According to LDA, rhombohedral yttrium orthocobaltite (11$\bar{2}$0) (R$\bar{3}$c, No. 167) (t$_{film}$ = 10.6 Å) has a VBM depth below vacuum of 5.5 eV.

According to GGA-PBE, trigonal ordered Cd$_{0.5}$Zn$_{0.5}$Se (11$\bar{2}$0) (P3m1, No. 156) (t$_{film}$ = 6.2 Å) (remark: doubtful: it includes the strain energy of another functional's geometry) has a surface energy of 0.2 J/m^2.

At the r2SCAN+D3(BJ) level, an ultrathin sheet of tetragonal vanadyl molybdate (P4/n, No. 85) (2-layer-thick film) shows an average nearest-neighbor distance of 1.710 Å, a thickness between the outermost atoms of 10.48 Å and a mean interlayer distance of 4.346 Å.

According to HSE03, Te substituting for I in monoclinic BaScO$_{2}$I (C2/c, No. 15) (substituted fraction x = 1/6) has a computed widest DOS gap near the Fermi level E$_{F}$ of 2.341 eV, a computed electronic gap between occupied and empty levels of 0.656 eV, a net μ$_{spin}$ per cell of 1 μ_B and a largest atomic spin magnetic moment of 0.618 μ_B.

According to GGA-PBEsol, O substituting for C (site 3 of 3) in Ta2Mo3C5 (P-6m2) (6.67% O) has an a-axis lattice constant of 2.936 Å, a lattice constant c of 14.20 Å, an average distance from the dopant site to its 6 nearest neighbors of 2.225 Å and a relative change in mean atomic volume of -0.100 %.

At the GGA-PBEsol level, monoclinic TiTaGe$_{2}$Si$_{2}$ (100) (C2, No. 5) (t$_{film}$ = 6.4 Å) shows a work function φ of 4.4 eV.

At the r²SCAN level, L10 PdNi (110) (t$_{film}$ = 5.6 Å) (remark: doubtful: it includes the strain energy of another functional's geometry) shows a surface energy of 1.9 J/m^2.

According to vdW-DF-cx, sulfur-site bromine (site 1 of 4) in molybdenum rhenium sulfide (Mo3ReS8) (Pmm2) (with 6.25% bromine) has a D(E) averaged from about 0.4 eV below to about 0.4 eV above E$_{F}$ of 0.360 states/eV per atom.

According to HSE06, rock-salt lithium chloride (001) (Fm$\bar{3}$m, No. 225) (t$_{film}$ = 15.4 Å) has a VBM depth below vacuum of 8.1 eV.

At the r²SCAN level, hexagonal LuAuGe (11$\bar{2}$0) (P6$_{3}$mc, No. 186) (t$_{film}$ = 8.9 Å) shows a work function φ of 4.0 eV.

According to GGA-PBEsol, the neutral In vacancy in rock-salt indium(II) telluride (32-atom host supercell) has a D(E) averaged from about 0.4 eV below to about 0.4 eV above E$_{F}$ of 0.409 states/eV per atom.

When AgGaTe2 (I-42d) is measured, the formation enthalpy is -119.6 kJ/mol (298 K, EMF). At the MS2 level, AgGaTe2 (I-42d) (remark: doubtful: it includes the strain energy of another functional's geometry) shows a ΔH$_{f}$ of -0.2 eV atom⁻¹.

At the GGA-PBEsol level, neutral antisite Nb on the Ta sublattice in hexagonal TaNb$_{2}$N$_{3}$ (P$\bar{6}$2m, No. 189) (36-atom host supercell) shows a D(E) averaged from about 0.4 eV below to about 0.4 eV above E$_{F}$ of 0.105 states/eV per atom.

According to LDA, the (110) surface of VMn (Pm-3m) (4.1 Å film) (remark: doubtful) has a surface energy of 3.5 J/m^2.

As measured, the (110) surface of TiO2 (P42/mnm) has an ionisation energy of 8.2 eV ((110) face). At the GGA-PBEsol level, the (110) surface of rutile TiO2 (P42/mnm) (9.7 Å film) shows a VBM depth below vacuum of 7.4 eV.

As measured, SnO2 (P42/mnm) has an ionisation energy of 7.9 eV. At the HSE06@PBE level, rutile tin(IV) oxide (100) (t$_{film}$ = 9.6 Å) shows a VBM depth below vacuum of 9.3 eV.

According to r²SCAN, rhombohedral ScInO$_{3}$ (R32, No. 155) has an a-axis lattice constant of 5.423 Å, a lattice constant c of 14.53 Å, a calculated density of 5.594 g cm⁻³, an average nearest-neighbor distance of 2.103 Å and an average distance between In and its 6 nearest neighbours of 2.198 Å.

At the r²SCAN level, the neutral C vacancy (site 4 of 4) in monoclinic ordered HfTa$_{0.5}$Nb$_{0.5}$C$_{2}$ (C2/m, No. 12) (32-atom host supercell) shows a mean outward displacement of first-shell atoms from the defect site of 0.056 Å and a maximum displacement of a host atom from its unrelaxed position of 0.074 Å.

At the GGA-PBEsol level, RuAl2 (P4/mmm) shows a D(E) averaged from about 0.4 eV below to about 0.4 eV above E$_{F}$ of 0.371 states/eV per atom.

According to GGA-PBE, tetragonal Sr$_{2}$TiSnO$_{6}$ (100) (P4/mbm, No. 127) (t$_{film}$ = 11.3 Å) has a surface energy of 0.9 J/m^2.

According to SevenNet-0 (machine-learned potential), orthorhombic PbSn$_{3}$O$_{8}$ (Cmmm, No. 65) (remark: without LO-TO splitting) has a top zone-centre optical mode of 665 cm^-1.

At the LDA level, the (11-20) surface of SiTiN2 (R-3m) (8.3 Å film) shows a D(E) averaged from about 0.2 eV below to about 0.2 eV above E$_{F}$ of 0.404 states/eV per atom.

According to GGA-PBEsol, the neutral Sc vacancy (site 2 of 2) in rhombohedral ordered ScGa$_{0.5}$Al$_{0.5}$S$_{3}$ (R3, No. 146) (30-atom host supercell) (remark: doubtful: the moment doesn't fit the electron count, so bands are partly filled on this k-mesh) has a net μ$_{spin}$ per cell of 1.881 μ_B and a largest atomic spin magnetic moment of 0.189 μ_B.

According to HSE06, the (111) surface of C (Fd-3m) (4.1 Å film, hydrogen-capped) has an EA of 0.9 eV.

According to GGA-PBEsol, orthorhombic ordered Si$_{0.5}$Ge$_{0.5}$ (100) (Iba2, No. 45) (6.8 Å layer with hydrogen surface passivation) has an EA of 3.7 eV.

At the r²SCAN level, MnCoPd2 (Pmmm) shows a net spin moment of 1.7 Bohr magnetons per atom.

According to GGA-PBEsol, rhombohedral NiPt (10$\bar{1}$0) (R$\bar{3}$m, No. 166) (t$_{film}$ = 5.4 Å) has a surface energy of 2.3 J/m^2.

At the GGA-PBE level, the (110) surface of FeAl (Pm-3m) (8.0 Å film) shows a D(E) averaged from about 0.2 eV below to about 0.2 eV above E$_{F}$ of 0.914 states/eV per atom, a spin polarization near E$_{F}$ of -54.66 % and a largest atomic spin magnetic moment of 2.031 μ_B.

Experiment gives Pb (phase not stated) a work function of 4.25 eV (measured in UHV). At the GGA-PBE level, the (0001) surface of hcp Pb (P63/mmc) (17.5 Å film) shows a work function φ of 3.7 eV.

According to LDA, the neutral S vacancy in a sheet of tungsten(IV) sulfide (36-atom host supercell) has an EA of 4.6 eV.

At the HSE06 level, tetragonal Pb$_{3}$Sn$_{2}$SeTe$_{4}$ (I4mm, No. 107) shows a computed minimum vertical band gap of 0.270 eV.

According to PET-OMat-S (machine-learned potential), Ga substituting for Al (next to 5 Al and 7 Cu) in Cu3Al4 (C2/m) (1 in 20) has a substitution energy E$_{sub}$ of 0.2 eV.